| crystal | space group | case | expt. | theory | remark | result |
|---|---|---|---|---|---|---|
| La₄Mg₃Ca₃ | P2/m, no. 10 | - | - | hybrid DFT (HSE06) | - | formation energy -0.03 eV per atom |
| RuO₂ (ruthenia) | Pa-3, no. 205 | - | RuO2 (rutile, P42/mnm): highest zone-centre phonon 716 cm⁻¹ (single crystal, B2g, highest of Raman-active modes only, Raman scattering) | hybrid DFT (HSE06) | without LO-TO splitting | highest zone-center phonon 633 cm⁻¹ |
| CuIn₃Cl₄ | I-42m, no. 121 | - | - | hybrid DFT (HSE06) | - | calculated smallest direct gap 2.876 eV; hole mass (harmonic mean over directions) 1.919 m_e |
| ScVO3 | R3c | - | - | BLYP | - | density of states within about 0.4 eV of the Fermi level 0.489 states/eV per atom; spin polarisation near the Fermi level 99.55 %; largest spin moment on one atom 1.751 μB |
| La2O2Te | P-3m1 | - | - | hybrid DFT (HSE06) | - | calculated smallest direct gap 2.142 eV; hole mass (harmonic mean over directions) 0.499 m_e |
| InHf₄C₂As | P-6m2, no. 187 | - | - | DFT (r2SCAN) | - | phonon-limited resistivity at 300 K 21.3 μΩ cm |
| SrCaNI | P-3m1 | -1% biaxial strain in the (0001) plane | - | DFT (r2SCAN) | without LO-TO splitting | highest zone-center phonon 454 cm⁻¹ |
| Hf₂SSe₂Te | P3m1, no. 156 | - | - | r²SCAN+rVV10 | - | lowest optical phonon at the zone centre (negative if imaginary) 20.67 cm⁻¹ |
| Cs2Cd3Zr2S8 | P-1 | - | - | DFT (r2SCAN) | - | volume 29.9 Å³ per atom |
| BiAuKCs | Ama2, no. 40 | - | - | DFT (r2SCAN) | - | density 5.912 g/cm³; mean distance to the nearest neighbour 3.158 Å; lattice constant a 7.227 Å; lattice constant b 7.894 Å; lattice constant c 11.38 Å; mean distance from Cs to its 2 nearest neighbours 3.692 Å |
| delafossite CuAlO2 | R-3m | - | highest zone-centre phonon 773 cm⁻¹ (delafossite 3R, powder, 300 K, Raman spectroscopy) | DFT (r2SCAN) | without LO-TO splitting | highest zone-center phonon 773 cm⁻¹ |
| ordered Mg₀.₅Zn₀.₅Te | I-42d, no. 122 | - | - | PET-MAD-S 1.6+D3(BJ) (machine-learned potential) | - | formation energy -0.80 eV per atom |
| Sc₂Y₄C₃ | C2/m, no. 12 | - | - | DFT (r2SCAN) | without LO-TO splitting | highest zone-center phonon 490 cm⁻¹ |
| W₃RuCN₃ | Amm2, no. 38 | - | - | DFT-PBEsol | without LO-TO splitting | highest zone-center phonon 670 cm⁻¹ |
| MgZrRuRh | P4mm | - | - | hybrid DFT (HSE06) | - | density of states within about 0.2 eV of the Fermi level 0.340 states/eV per atom; mean Fermi velocity 6.597 10⁵ m/s |
| Li₂Sc₂Sr₃O₅Se₂ | I4/mmm, no. 139 | - | - | r²SCAN+D3(BJ) | - | hole mass (harmonic mean over directions) 0.842 m_e |
| K₂Ca₂SbBi | P4mm, no. 99 | - | - | DFT-PBEsol | - | elastic Debye temperature 160.8 K |
| ordered Ca₂Sb₀.₅As₀.₅ | P4/mmm, no. 123 | - | - | DFT-PBEsol | - | volume 30.0 Å³ per atom |
| Li₃H₂At | I4/mmm, no. 139 | - | - | r²SCAN+D3(BJ) | - | calculated band gap 3.56 eV |
| ordered Zn₀.₅Cd₀.₅At₂ | P222₁, no. 17 | +5.4% [010]/[001] shear strain | - | hybrid DFT (HSE06) | - | mean distance to the nearest neighbour 2.786 Å; shortest distance from Cd to its first shell of neighbours 2.894 Å; longest distance from Cd to its first shell of neighbours 2.908 Å |
| VMo3 | Fm-3m | - | - | DFT-PBEsol | - | density of states within about 0.2 eV of the Fermi level 0.527 states/eV per atom; mean Fermi velocity 6.333 10⁵ m/s; shear modulus (Hill average) 113.4 GPa; Young's modulus (Hill average) 297.5 GPa; elastic constant C11 471.2 GPa; elastic constant C12 159.2 GPa |
| NiAl7 | Fm-3m | - | - | EAM (force field) | - | longitudinal speed of sound in a polycrystal 6.592 km/s; transverse speed of sound in a polycrystal 3.390 km/s; elastic Debye temperature 449.2 K |
| BeBaGeO₄ | Cm, no. 8 | keeping the BaBeSiO₄ lattice | - | CAM-B3LYP | - | calculated band gap 9.07 eV |
| CaHfO₃ (calcium hafnium oxide) | R-3, no. 148 | - | - | PBE0+SOC | - | calculated smallest direct gap 7.449 eV |
| Si3GeTe4I4 | P1 | - | - | PET-MAD-S 1.6+D3(BJ) (machine-learned potential) | - | formation energy -0.33 eV per atom |
| ScYRb₂Se₂S₂ | P2/m, no. 10 | - | - | r²SCANh | - | volume 27.5 Å³ per atom |
| B₂Al₄P₅As | P3m1, no. 156 | - | - | PET-OMAD-S (machine-learned potential) | - | formation energy -0.23 eV per atom |
| CdSiO3 | Ibam | on the lattice of ZnSiO3 | unstrained CdSiO3 (P21/c): band gap 5.1 eV (powder, 10 K, synchrotron UV-VUV luminescence excitation edge) | RS-DDH | - | calculated band gap 5.64 eV |
| GaVF₆ | R-3, no. 148 | under biaxial strain of +0.75% in the (0001) plane | - | LDA+U | - | magnetic moment 0.25 μB per atom |
| RhNaTl₂F₆ | Fm-3m, no. 225 | - | volume 15.49 Å³/atom (diffraction) | PET-OMAD-S (machine-learned potential) | - | volume 15.3 Å³ per atom |
| SnCuPdAg | I-4m2, no. 119 | - | - | HSEsol | - | volume 15.8 Å³ per atom |
| SrSiSO₆ | P312, no. 149 | - | - | DFT-PBEsol | - | elastic constant C33 198.5 GPa; elastic constant C44 54.69 GPa; Poisson's ratio (Hill average) 0.266; longitudinal speed of sound in a polycrystal 7.803 km/s; transverse speed of sound in a polycrystal 4.407 km/s; elastic Debye temperature 655.5 K |